DFT results

With GFN1-xTB (tight binding), we obtain for ordered W<sub>0.25</sub>Mo<sub>0.75</sub>SSe (#6) (remark: doubtful: it relaxed to a cell whose proportions differ from the given one's by over 8%) a volume per atom of 18.6 Å³/atom.
Calculations on MgZn7O8 (Pm) (-0.8% uniaxial strain along [010]) with r²SCAN+D3(BJ) yield an electron effective mass m* of 0.21 m0.
Calculations on C<sub>2</sub>HfW<sub>3</sub> (#194) (+1% biaxial strain in the (0001) plane) with PET-OMAD-S (machine-learned potential) yield an elastic strain energy of 2.368 meV atom⁻¹ and a ⟨σ<sub>∥</sub>⟩ (tension positive) of 2.902 GPa.
Calculations on GeO<sub>6</sub>Si<sub>2</sub> (#21) (at 2 GPa) with HSE06@PBE yield a calculated minimum direct band gap of 6.549 eV.
With MACE-MPA-0 (machine-learned potential), we obtain for ZrTiCu2 (Cm) (remark: without LO-TO splitting) a highest optical phonon frequency at Γ of 228 cm-1.
With DFT (PBEsol), we obtain for orthorhombic BFe<sub>3</sub> (#62) a volume per atom of 9.3 Å³/atom.
Calculations on Ba<sub>2</sub>BiSbZn (#46) (+2.4% biaxial strain in the (100) plane) with DFT (PBE) yield an electron effective mass m* of 0.63 m0.
With PW91, we obtain for GeO<sub>8</sub>Si<sub>2</sub>Zr (#5) (-4.5% biaxial strain in the (100) plane, other dimensions held) (remark: doubtful) a hole effective mass (harmonic mean over directions) of 3.140 m0.
With Stillinger-Weber (force field), we obtain for ordered Hg<sub>0.5</sub>Zn<sub>0.5</sub>S<sub>0.5</sub>Se<sub>0.5</sub> (#156) (+0.5% biaxial strain in the (11-20) plane) a volume per atom of 23.9 Å³/atom.
With DFT (PBE), we obtain for Sr2AlNbO6 (P4/mmm) a Hill-averaged shear modulus G<sub>H</sub> of 106.0 GPa, an isotropic Young's modulus in the Voigt–Reuss–Hill (VRH) scheme of 261.5 GPa, an elastic constant C<sub>11</sub> of 325.5 GPa, an elastic constant C<sub>12</sub> of 92.96 GPa and an elastic constant C<sub>13</sub> of 95.34 GPa.
With DFT (PBE), we obtain for Fe<sub>3</sub>Y (#166) (-1.6% biaxial strain in the (0001) plane) a density of states within about 0.4 eV of the Fermi energy of 1.021 states/eV per atom, a spin polarization near E<sub>F</sub> of -15.86 %, a max. atomic spin moment m<sub>s</sub> of 2.193 μ_B, an elastic strain energy of 4.934 meV atom⁻¹ and a ⟨σ<sub>∥</sub>⟩ (tension positive) of -3.230 GPa. Experiment gives unstrained Fe3Y (R-3m) an ordered moment of 1.77 μB (polycrystal, for Fe, 2 K, mean over Fe sites).
With DFT (PBE), we obtain for Hg2BiCl (R3m) (at 0.5 GPa) a lattice parameter a of 4.942 Å, a unit cell dimension c of 21.07 Å, a ρ of 7.219 g/cc, an average nearest-neighbor distance ⟨d<sub>NN</sub>⟩ of 2.875 Å, a shortest bond length from Cl to its first coordination sphere of 3.008 Å and a first-shell Cl bond distance (max.) of 3.055 Å.
Calculations on ordered In<sub>0.75</sub>Ga<sub>0.25</sub>Se<sub>0.75</sub>S<sub>0.25</sub> (#156) (+1% biaxial strain in the (0001) plane, other dimensions held) with GLLB-SC yield a calculated bandgap energy of 0.89 eV.
Calculations on MgO<sub>4</sub>SiZn (#74) (+2.4% uniaxial strain along [010]) with rigid-ion Morse (force field) yield a volume per atom of 9.6 Å³/atom.
Calculations on antifluorite Mg<sub>2</sub>Pb (+2% uniaxial strain along [110]) with PET-OMat-S (machine-learned potential) (remark: without LO-TO splitting) yield a highest optical phonon frequency at Γ of 194 cm-1.
Calculations on La2MnAlO6 (P4/mmm) (at 10 GPa) with DFT (PBEsol) (remark: doubtful) yield a net spin moment of 0.34 μ_B/atom.
Calculations on ordered LiTa<sub>0.5</sub>Nb<sub>0.5</sub>O<sub>3</sub> (#107) with BLYP yield a calculated bandgap energy of 1.99 eV.
With DFT-LDA, we obtain for CInZr<sub>2</sub> MAX phase a density of states within about 0.2 eV of the Fermi energy of 0.290 states/eV per atom.
With DFT (PBE), we obtain for Mn2NCl (P3m1) a net spin moment of 0.91 μ_B/atom.
Calculations on D022 Al<sub>3</sub>Ti with DFT-LDA yield a volume per atom of 15.2 Å³/atom.
With DFT (PBE), we obtain for Ge<sub>2</sub>LaPd<sub>2</sub> (#139) (at 2 GPa) a volume change of -1.843 %.
With r2SCAN meta-GGA, we obtain for C<sub>2</sub>NbTi (#123) a volume per atom of 10.9 Å³/atom.
Calculations on FeSe (Cmme) (+3% uniaxial strain along [010], other dimensions held) with DFT-LDA yield a net spin moment of 0.00 μ_B/atom.
Calculations on CoCuLi<sub>4</sub>O<sub>4</sub> (#10) with DFT (PBE) yield a ρ of 3.724 g/cc, an average nearest-neighbor distance ⟨d<sub>NN</sub>⟩ of 1.943 Å, a lattice parameter a of 5.285 Å, a lattice constant b of 2.812 Å, a unit cell dimension c of 6.674 Å and a conventional unit cell angle β of 105.6 deg.
With PET-OMat-S (machine-learned potential), we obtain for AlAsGaN (#160) a formation enthalpy of -0.26 eV per atom.
Calculations on ordered CoGe<sub>0.5</sub>Si<sub>0.5</sub> (#4) (-1% uniaxial strain along [001]) with DFT (PBE) yield a density of states within about 0.4 eV of the Fermi energy of 0.443 states/eV per atom, an elastic strain energy of 0.875 meV atom⁻¹ and a longitudinal stress in uniaxial tension (+) or compression (−) of -2.418 GPa.
With DFT (PBE), we obtain for CuO (#194) (at 1.5 GPa) (remark: doubtful) a density of states within about 0.4 eV of the Fermi energy of 0.941 states/eV per atom.
Calculations on ordered YSc<sub>0.5</sub>In<sub>0.5</sub>N<sub>2</sub> (#160) with r2SCAN meta-GGA yield a hole effective mass (harmonic mean over directions) of 0.445 m0.
With DFT (PBE), we obtain for ordered Mg<sub>0.5</sub>Zn<sub>0.5</sub>O (#160) (-2% biaxial strain in the (10-10) plane) a static dielectric constant κ of 7.6.
Calculations on Li<sub>2</sub>MoO<sub>6</sub>Ti (#146) with DFT (PBE) (remark: doubtful: it includes the strain energy of another functional's geometry) yield a formation enthalpy of -2.36 eV per atom.
With DFT (PBEsol), we obtain for CO<sub>6</sub>Sn<sub>2</sub> (#5) a bulk modulus K of 32 GPa.
Calculations on Ba2V2O7 (Cmcm) with PBE+U yield a lattice parameter a of 3.874 Å, a lattice constant b of 26.41 Å and a unit cell dimension c of 5.819 Å.